When KNb3O8 (Cmcm) is measured, the volume is 14.91 Å³/atom (diffraction).
Task: estimate the RPBE result for potassium triniobate [Cmcm] (compare: mixture).
Answer: volume V from the Hammer–Hansen–Nørskov functional (RPBE) 16.31 Å³/atom and RPBE enthalpy of formation ΔHf at 0 K -2.514 eV/atom

Task: estimate the RPBE result for Cu3 Na1 S2 [P-42m] (compare: mixture).
Answer: volume V from the Hammer–Hansen–Nørskov functional (RPBE) 23.44 Å³/atom and RPBE enthalpy of formation ΔHf at 0 K -0.413 eV/atom

Q: What does RPBE give for Bi1 Cu1 Sr1 [P6_3/mmc] (compare: mixture)?
A: The volume V from the Hammer–Hansen–Nørskov functional (RPBE) is 29.61 Å³/atom and the RPBE enthalpy of formation ΔHf at 0 K is -0.528 eV/atom.

Task: estimate the RPBE result for H3 Pd1 Sr1 [Pm-3m] (compare: elements).
Answer: volume V from the Hammer–Hansen–Nørskov functional (RPBE) 11.73 Å³/atom and RPBE enthalpy of formation ΔHf at 0 K -0.417 eV/atom

As measured, CrO3 (Ama2) has a volume of 14.71 Å³/atom (diffraction) and a formation enthalpy of -585.8 kJ/mol (298 K).
Q: What does RPBE give for CrO3 [Ama2] (compare: mixture)?
A: The volume V from the Hammer–Hansen–Nørskov functional (RPBE) is 22.42 Å³/atom and the RPBE enthalpy of formation ΔHf at 0 K is -1.608 eV/atom.

Q: What does RPBE give for Cu1 Pd1 Sn1 [P6_3/mmc] (compare: mixture)?
A: The volume V from the Hammer–Hansen–Nørskov functional (RPBE) is 17.33 Å³/atom and the RPBE enthalpy of formation ΔHf at 0 K is -0.190 eV/atom.

Task: estimate the RPBE result for Ca1 K1 O8 [I-4c2] (compare: mixture).
Answer: volume V from the Hammer–Hansen–Nørskov functional (RPBE) 19.45 Å³/atom, RPBE enthalpy of formation ΔHf at 0 K -0.690 eV/atom and largest atomic magnetic moment calculated with the RPBE functional 0.30 μ_B

Task: estimate the RPBE result for TiTa4N5 [P63/mmc] (compare: mixture).
Answer: volume V from the Hammer–Hansen–Nørskov functional (RPBE) 10.78 Å³/atom, RPBE enthalpy of formation ΔHf at 0 K -1.046 eV/atom and largest atomic magnetic moment calculated with the RPBE functional 0.00 μ_B

Task: estimate the RPBE result for Cs1 Ta1 Te3 [P6_3/mmc] (compare: unasked).
Answer: volume V from the Hammer–Hansen–Nørskov functional (RPBE) 43.18 Å³/atom and RPBE enthalpy of formation ΔHf at 0 K -0.614 eV/atom

Q: What does RPBE give for YCoGa5 [P4/mmm] (compare: unasked)?
A: The volume V from the Hammer–Hansen–Nørskov functional (RPBE) is 18.01 Å³/atom and the RPBE enthalpy of formation ΔHf at 0 K is -0.436 eV/atom.

Experiment gives Cs2CrO4 (Pnma) a volume of 20.71 Å³/atom (diffraction) and a formation enthalpy of -341.57 kcal/mol (298 K).
Task: estimate the RPBE result for cesium chromate [C2/m] (compare: structure).
Answer: volume V from the Hammer–Hansen–Nørskov functional (RPBE) 29.59 Å³/atom and RPBE enthalpy of formation ΔHf at 0 K -1.959 eV/atom

Task: estimate the RPBE result for Br1 Cl1 Pt1 [P-1] (compare: mixture).
Answer: volume V from the Hammer–Hansen–Nørskov functional (RPBE) 36.04 Å³/atom and RPBE enthalpy of formation ΔHf at 0 K -0.303 eV/atom

Q: What does RPBE give for La1 N2 Pr1 [P3m1] (compare: mixture) (remark: 4f levels left out)?
A: The volume V from the Hammer–Hansen–Nørskov functional (RPBE) is 22.25 Å³/atom and the RPBE enthalpy of formation ΔHf at 0 K is -1.138 eV/atom.

Task: estimate the RPBE result for Ni3PdS4 [P42/m] (compare: mixture).
Answer: volume V from the Hammer–Hansen–Nørskov functional (RPBE) 15.85 Å³/atom and RPBE enthalpy of formation ΔHf at 0 K -0.209 eV/atom

Q: What does RPBE give for Al1 Ba1 Bi1 S4 [P2_1/c] (compare: mixture)?
A: The volume V from the Hammer–Hansen–Nørskov functional (RPBE) is 31.44 Å³/atom and the RPBE enthalpy of formation ΔHf at 0 K is -1.135 eV/atom.

Task: estimate the RPBE result for Ir3 Rh1 S6 [R3] (compare: mixture).
Answer: volume V from the Hammer–Hansen–Nørskov functional (RPBE) 16.92 Å³/atom and RPBE enthalpy of formation ΔHf at 0 K -0.299 eV/atom

Task: estimate the RPBE result for iron digermanide [I4/mcm] (compare: elements).
Answer: volume V from the Hammer–Hansen–Nørskov functional (RPBE) 14.80 Å³/atom, RPBE enthalpy of formation ΔHf at 0 K -0.024 eV/atom and largest atomic magnetic moment calculated with the RPBE functional 1.66 μ_B

Task: estimate the RPBE result for Hf2 O11 Sr2 Ta2 [P-1] (compare: mixture).
Answer: volume V from the Hammer–Hansen–Nørskov functional (RPBE) 13.42 Å³/atom and RPBE enthalpy of formation ΔHf at 0 K -2.989 eV/atom

Task: estimate the RPBE result for C9 Ca1 Na1 [P-3m1] (compare: mixture).
Answer: volume V from the Hammer–Hansen–Nørskov functional (RPBE) 12.97 Å³/atom and RPBE enthalpy of formation ΔHf at 0 K 0.034 eV/atom

Task: estimate the RPBE result for B2 Tc1 V1 [I4_1md] (compare: mixture).
Answer: volume V from the Hammer–Hansen–Nørskov functional (RPBE) 9.59 Å³/atom and RPBE enthalpy of formation ΔHf at 0 K -0.629 eV/atom

Task: estimate the RPBE result for cubic Laves phase titanium diberyllide (compare: elements).
Answer: volume V from the Hammer–Hansen–Nørskov functional (RPBE) 11.35 Å³/atom, RPBE enthalpy of formation ΔHf at 0 K -0.201 eV/atom and largest atomic magnetic moment calculated with the RPBE functional 0.81 μ_B

Q: What does RPBE give for Co5 Pt2 V1 [Amm2] (compare: mixture)?
A: The volume V from the Hammer–Hansen–Nørskov functional (RPBE) is 12.67 Å³/atom, the RPBE enthalpy of formation ΔHf at 0 K is -0.192 eV/atom and the largest atomic magnetic moment calculated with the RPBE functional is 1.91 μ_B.

Task: estimate the RPBE result for AcPtAl [P213] (compare: elements).
Answer: volume V from the Hammer–Hansen–Nørskov functional (RPBE) 26.50 Å³/atom and RPBE enthalpy of formation ΔHf at 0 K -1.010 eV/atom

Q: What does RPBE give for BaCaCl4 [C2/c] (compare: mixture)?
A: The volume V from the Hammer–Hansen–Nørskov functional (RPBE) is 33.27 Å³/atom and the RPBE enthalpy of formation ΔHf at 0 K is -2.455 eV/atom.